At the hybrid DFT (HSE06) level, YInGaScN4 (Pm) shows a cell volume per atom of 14.7 Å^3/atom.
According to MACE-MPA-0 (machine-learned potential), SnLiSr (P-6m2) has a cell volume per atom of 28.6 Å^3/atom.
According to HISS, NbRu4Al3 (P4/mmm) has a cell volume per atom of 13.6 Å^3/atom.
According to PET-OMAD-S (machine-learned potential), VNbTaN3 (P3m1) (under biaxial strain of +1.5% in the (0001) plane) has a cell volume per atom of 10.2 Å^3/atom.
At the HSE06+D3 level, ZrTeFI (R3m) (R3m ordering, 55% unlike pairs) shows a cell volume per atom of 25.3 Å^3/atom.
At the DFT-PBEsol level, PtAuSn6 (R-3) shows a cell volume per atom of 24.4 Å^3/atom.
At the DFT (LDA) level, GaCsCl3 (Fm-3m) shows a cell volume per atom of 26.3 Å^3/atom.
According to rev-vdW-DF2, Ni2SSe2 (R-3m) has a cell volume per atom of 16.0 Å^3/atom.
According to DFT-PBEsol, Rh12ZrHfY2 (I4/mmm) has a cell volume per atom of 15.3 Å^3/atom.
At the PET-MAD-S 1.6 (machine-learned potential) level, D022 NbPd3 (I4/mmm) (-2.4% biaxial strain in the (001) plane) shows a cell volume per atom of 14.9 Å^3/atom. Experimentally, unstrained NbPd3 (I4/mmm) has a volume of 14.90 Å³/atom (diffraction).
According to DFT-PBEsol, ZnSr3 (P4/mmm) has a cell volume per atom of 39.3 Å^3/atom.
At the SG4 level, BiMg6SbN (F-43m) (under biaxial strain of +3% in the (001) plane) shows a cell volume per atom of 20.0 Å^3/atom.
According to DFT-PBEsol, YSc2Se3 (P-3m1) has a cell volume per atom of 20.8 Å^3/atom.
At the PET-OMat-S (machine-learned potential) level, Ni6CoSb (P4/mmm) (under biaxial strain of +0.5% in the (110) plane) shows a cell volume per atom of 12.0 Å^3/atom.
According to revM06, B1 YN (under biaxial strain of +0.8% in the (110) plane) has a cell volume per atom of 14.9 Å^3/atom. When unstrained YN (Fm-3m) is measured, the volume is 14.50 Å³/atom (diffraction).
At the PET-OMat-S (machine-learned potential) level, Pt7W (Fm-3m) shows a cell volume per atom of 15.6 Å^3/atom.